Formula  Space group  Case  Method  Remark  Result  experiment
Bi2RuVO6  P4/mmm  -  DFT-LDA  doubtful: it includes the strain energy of another functional's geometry  ΔE_f -1.50 eV atom⁻¹  -
WAl₃  I4/mmm  -  SevenNet-l3i5 (machine-learned potential)  -  atomic volume 15.1 Å3/atom  -
ScBiSe₂Te  -  freestanding sheet  DFT-LDA  -  lowest ω_opt(Γ) (< 0 if imaginary) 47.56 cm⁻¹  -
B2 RuAl  -  lattice fixed to that of RuSi  DFT (PBE)  -  density of states within about 0.2 eV of the Fermi energy 0.738 states/eV per atom; mean Fermi velocity ⟨v_F⟩ 5.900 10⁵ m/s; shear modulus (VRH average) 132.2 GPa; Young's modulus E in the Hill approximation 341.3 GPa; elastic stiffness constant C11 409.3 GPa; elastic stiffness constant C12 203.8 GPa  unstrained RuAl (Pm-3m): shear modulus 106 GPa (polycrystal, experimental column of Table 8), Young's modulus 271 GPa (polycrystal, experimental column of Table 8)
delta′-Ti₂N  -  +1.5% biaxial strain parallel to (001), zero out-of-plane strain  DFT (PBEsol)  -  density of states within about 0.2 eV of the Fermi energy 0.441 states/eV per atom; energy relative to the unstrained structure 8.673 meV per atom; mean in-plane stress σ_∥ (positive = tensile) 7.388 GPa  -
LiTi3S6  P-3m1  on the lattice of LiMo3S6  PBE+D3(BJ)  -  mean NN distance 2.389 Å; average Ti-site bond length (6 nearest neighbors) 2.388 Å  -
TiGeN2O  Cc  +2.25% shear strain between [001] and [100]  DFT (PBE)  doubtful  electron effective mass 2.03 m₀  -
Na₂MnF₄  I4/mmm  -  r²SCAN+rVV10  -  electron effective mass 0.57 m₀  -
Na3Hg  Fm-3m  -  PET-OMat-S (machine-learned potential)  -  ΔE_f -0.16 eV atom⁻¹  Na3Hg (phase not stated): formation enthalpy -11.1 kcal/mol
ordered Pt₂Ge₀.₂₅Si₀.₇₅  P2/m  +1% biaxial strain parallel to (001), zero out-of-plane strain  DFT (PBEsol)  -  density of states within about 0.4 eV of the Fermi energy 0.272 states/eV per atom; energy relative to the unstrained structure 4.884 meV per atom; mean in-plane stress σ_∥ (positive = tensile) 4.857 GPa  -
Ga₄B₃P₇  Cm  +3% [001] uniaxial strain  PET-OMAD-S (machine-learned potential)  -  atomic volume 16.2 Å3/atom  -
Al₄GeO₈  C2/m  -  DFT (PBEsol)  -  theoretical density 3.953 g/cm3; mean NN distance 1.801 Å; a-axis length 11.73 Å; unit cell dimension b 2.925 Å; lattice parameter c 9.162 Å; interaxial angle β in the conventional cell 124.4 °  Al4GeO8 (phase not stated): density 3.63 g/cm³
chalcopyrite MgSiN₂  -  -  DFT-LDA  -  atomic volume 10.4 Å3/atom  -
Ti₂AgCu  P4mm  -  DFT (PBEsol)  -  atomic volume 15.1 Å3/atom  -
Ca4SbBiO  I4mm  -  DFT (r2SCAN)  -  ΔE_f -1.80 eV atom⁻¹  -
RuCo2Ni2Si10  R3m  at 4.5 GPa  DFT (PBEsol)  -  atomic volume 12.8 Å3/atom  -